Calculations on 2H-tantalum disulfide with r²SCAN+rVV10 yield a volume of 20 Å³/atom. When it is measured, the volume is 19.18 Å³/atom (diffraction).
Calculations on Th3O4NF (space group P3m1, trigonal) with HSE06 yield a volume of 15 Å³/atom.
Calculations on Zr4FeAl3 (space group P1) with r2SCAN yield a volume of 19 Å³/atom.
Calculations on ditungsten boride (space group I4/mcm, tetragonal) with r2SCAN yield a volume of 12 Å³/atom. As measured, it has a volume of 12.26 Å³/atom (diffraction).
With r2SCAN, we obtain for DyMnSi (space group Pnma) a volume of 19 Å³/atom.
With r2SCAN, we obtain for Hf2ON2 (space group Ibca, orthorhombic) a volume of 13 Å³/atom.
With r2SCAN, we obtain for KLiZnO2 (space group C2/m) a volume of 13 Å³/atom.
With r2SCAN, we obtain for potassium cyanamide (space group C2/m, monoclinic) a volume of 18 Å³/atom.